α-MnAs (P63/mmc): calculated and measured properties

Lattice constant c. Experiment gives 5.69 Å (NiAs type), 5.7 Å (NiAs type, composition may deviate from nominal) and 5.706 Å (α, NiAs type). Calculations give 5.588 Å with BEEF-vdW, 5.523 Å with rVV10, 6.006 Å with B3LYP, 5.362 Å with vdW-DF3-opt2, 5.949 Å with HSE06, 5.5 Å with PBE, 5.278 Å with PBEsol, 5.978 Å with r2SCAN0, 5.543 Å with LDA, 5.67 Å with r2SCAN+rVV10, 5.3 Å with revPBE+D3, 5.936 Å with PBE0, 5.71 Å with r²SCAN and 5.439 Å with OFR2.

Plasma energy. Measurements give 3.03 eV (polycrystal, optical measurement). Calculations give 5.15 eV with r2SCAN, from the Fermi surface and 5.11 eV with r²SCAN.

C12. Experiment gives 12.7 GPa (single crystal, inverted from compliances measured by Dörfler and Bärner). Calculations give 57.7 GPa with r²SCAN.

Net moment. In the lab it is 1.7 μB (saturation moment per atom, NiAs type, extrapolated to 0 K, magnetization). Calculations give 1.62 μB/atom with MS2, 1.595 μB/atom with RPBE, 2 μB/atom with B3LYP, 1.99 μB/atom with HSE06+D3, 1.348 μB/atom with optB88-vdW, 1.565 μB/atom with revPBE, 1.83 μB/atom with r²SCAN, 1.393 μB/atom with PBEsol, 1.199 μB/atom with AM05, 1.282 μB/atom with LDA, 1.43 μB/atom with PBE, 1.36 μB/atom with rev-vdW-DF2, 2.005 μB/atom with HSE06 and 2 μB/atom with PBE0.

Lattice constant a. Measurements give 3.72 Å (NiAs type (B8)), 3.722 Å (B8_1, phase stable up to 27 C), 3.71 Å (NiAs type) and 3.724 Å (α, NiAs type). Calculations give 3.724 Å with r2SCAN+D3, 3.73 Å with r2SCAN+rVV10, 3.372 Å with LDA, 3.661 Å with optB88-vdW, 3.785 Å with BLYP, 3.589 Å with PBEsol, 3.807 Å with HSE06, 3.748 Å with r²SCAN, 3.811 Å with PBE0, 3.568 Å with AM05, 3.666 Å with PBE, 3.815 Å with r2SCAN0, 3.6 Å with vdW-DF-cx and 3.609 Å with PBE+D3.

C44. Measurements give 37 GPa (single crystal, inverted from compliances measured by Dörfler and Bärner). Calculations give 59 GPa with r²SCAN.